DFT results

Compound & Space group & System & Theory & Result & measured \\
\hline
KNaF2 & R-3m & - & PBEsol & lowest zone-center optical phonon frequency (negative if imaginary) 136.4 cm-1; average ε∞ 1.987 & - \\
Pt₅Ba & No. 191 & - & PBEsol & density of electronic states g(E) within roughly 0.2 eV on either side of the Fermi level 0.631 states/eV per atom & - \\
Zn₅MgS₃Se₃ & No. 6 & - & MACE-MPA-0 (machine-learned potential) & bulk elastic modulus 59 GPa & - \\
InBi₂SbS₆ & - & 2D form & PBEsol & calculated band gap 0.96 eV & - \\
TiHfPbSrO₆ & No. 25 & under uniaxial strain of -3.6% in the [100] direction, other dimensions fixed & r2SCAN & calculated minimum vertical band gap 3.301 eV & - \\
L10 titanium aluminide & - & under 6 GPa & MEAM (force field) & volume per atom 15.9 Å³/atom & - \\
TaW6Mo & R-3m & +4.5% shear strain between [0001] and [1-100] & r2SCAN & calculated band gap 0.00 eV & - \\
B₅NP₄ & No. 8 & - & GFN1-xTB (tight binding) & lowest zone-center optical phonon frequency (negative if imaginary) 188.9 cm-1 & - \\
NiAuPd2In2 & P3m1 & - & BLYP & volume per atom 18.0 Å³/atom & - \\
AgAsSe₂ & No. 166 & - & PBE & volume per atom 22.0 Å³/atom & volume 22.54 Å³/atom (diffraction) \\
NaTiNBr & R3m & +1.5% biaxial strain in the (0001) plane & AM05 & magnetic moment per atom 0.25 μB per atom & - \\
rutile tin dioxide & - & - & r2SCAN & calculated band gap 1.72 eV & band gap 3.64 eV \\